DFT results

1. ReO3-type tungstia, +1.5% isotropic strain within the (001) plane: HSE06@PBE theoretical band gap 2.09 eV [experiment: unstrained WO3 (P21/c): band gap = 2.7 eV]
2. Ti5ZrN6 (C2/m, No. 12): PBEsol theoretical band gap 0.00 eV
3. ordered MoS1.5Se0.5, 2D form, biaxial in-plane strain ε = +1%: GFN1-xTB (tight binding) theoretical band gap 1.10 eV
4. NbPbSr2O6 (P4/mmm, No. 123): LDA theoretical band gap 0.00 eV
5. InI (indium monoiodide), 2D form: HSE06@PBE theoretical band gap 2.74 eV
6. CaHCl (calcium hydride chloride), 2D form: PBE0@PBE theoretical band gap 5.92 eV
7. Cu4KSe3 (P4/mmm, No. 123), [100] axis strained uniaxially by +2.4%: r²SCAN theoretical band gap 0.00 eV [experiment: unstrained Cu4KSe3 (P4/mmm): band gap = 0 eV (metallic, no gap)]
8. ordered Sb2S0.5Se2.5, 2D form: HSE06@PBE theoretical band gap 0.93 eV
9. Sc5Ga2N7 (C2/m), on the lattice of Sc5In2N7: optB88-vdW theoretical band gap 0.65 eV
10. SnHfSr2O6 (Fm-3m, No. 225), pressurized to 4 GPa: PBE0@PBE theoretical band gap 6.49 eV
11. Ge2MnSe4, sheet: rev-vdW-DF2 theoretical band gap 0.00 eV
12. SnSi2Ge3 (I-4m2, No. 119), -1.5% isotropic strain within the (001) plane: PBE theoretical band gap 0.24 eV
13. Cs2MgH2F2 (I4/mmm), +3% uniaxial strain along [001]: PBE theoretical band gap 3.76 eV
14. cubic LaFeO3 (Pm-3m), at 7.5 GPa: r²SCAN theoretical band gap 0.00 eV
15. Be2Cd4S3Se3 (P3m1, No. 156): PBE+D3(BJ) theoretical band gap 1.06 eV
16. SrFeO2 (P4/mmm), +2.4% biaxial strain in the (001) plane: PBE theoretical band gap 0.00 eV
17. 2H-gallium monosulfide, in the unit cell of GaSe: PBE+D3 theoretical band gap 0.80 eV [experiment: unstrained GaS (2H beta layered hexagonal, P63/mmc): band gap = 2.58 eV (300 K, optical absorption)]
18. ordered Al0.5Ga1.5O3 (Cm, No. 8): HSE06@PBE theoretical band gap 4.54 eV [experiment: Al0.5Ga1.5O3 (alloy, monoclinic beta, C2/m): band gap = 5.15 eV (film, XPS energy loss onset)]
19. Cs2S3 (dicesium trisulfide) (Cmc2_1, No. 36): HSE06 theoretical band gap 2.39 eV
20. K2Br3 (R-3c, No. 167): HSEsol theoretical band gap 0.00 eV
21. HfGe2TiO8 (C2/m, No. 12), +1% isotropic strain within the (010) plane: HSE06 theoretical band gap 3.08 eV
22. ordered Hf0.5Zr0.5S2 (P-4m2, No. 115), in the unit cell of HfTiS4: PBEsol theoretical band gap 0.42 eV
23. ZrSi2O6 (C222), +3% shear strain between [001] and [100]: PBE0@PBE theoretical band gap 7.48 eV
24. AlNi2Ag (F-43m, No. 216): LDA theoretical band gap 0.00 eV